At the PBE+D3(BJ) level, the neutral point defect $\mathrm{V_{Se}}$ (site 1 of 5) in Pt$_3$SSe$_5$ [P3m1, No. 156] (36-atom cell, μ$_i$ = μ$_i$(pure element)) shows a defect formation energy of 2.03 eV.
At the rSCAN level, γ-LiBO$_2$(110) (slab thickness = 6.0 Å) shows an electron affinity of 0.75 eV.
At the GGA-PBEsol level, a 2D sheet of HfZrTiSnS$_8$ shows an ionization potential of 6.32 eV.
At the GGA-PBEsol level, the point defect $\mathrm{Mn_{Si}}$ (next to 1 Ge and 3 Si) in SiGe [R3m, No. 160] (25% manganese-substituted, +2.4% equibiaxial strain in (0001) ∥ cubic {111}) shows a computed gap between filled and empty levels of 0.000 eV.
At the GGA-PBEsol level, Ge substituting for Si in Ni2SiO4 [Fd-3m] (1 in 4) shows a lattice constant a of 8.066 Å, a mean distance from the doped site to its 4 nearest neighbours of 1.790 Å and a change in volume per atom of 1.686 %.
According to r2SCAN meta-GGA, the (010) surface of TiB [Pnma] (7.6 Å film) (remark: doubtful: it includes the strain energy of another functional's geometry) has a surface energy of 3.30 J/m².
According to GGA-PBE, MgZnO$_2$ [Pmc2$_1$, No. 26] has a mean electronic relative permittivity of 3.692.
At the r2SCAN meta-GGA level, a film with its surfaces parallel to the (10-10) planes of TaW$_2$ (thickness ≈ 8 Å, indexed as {211} in the underlying cubic cell, Re substituted for the outermost W) shows a work function of 4.72 eV.
According to HSE03, Sb substituting for Si in TiSiC2 [R3m] (1 in 7) (remark: doubtful) has a net spin moment of the cell of 0.500 μB and a largest spin moment on one atom of 0.049 μB.
According to r2SCAN meta-GGA, half-Heusler TiCoSb has a hole mass (harmonic mean over directions) of 0.706 m_e. Experiment gives TiCoSb (F-43m) a hole mass of 1.9 m_e (half-Heusler C1b, single crystal, heavy holes, ARPES).
At the HSE06@PBE level, Ta$_2$O$_5$ [Cmmm, No. 65] shows a computed smallest direct gap of 4.537 eV. In the lab, Ta2O5 (Amm2) shows a band gap of 4.0 eV (powder, diffuse reflectance).
According to PBEsol+U, ZnCr$_2$O$_2$Se$_2$ [Cm, No. 8] has a largest spin moment on one atom of 3.265 μB.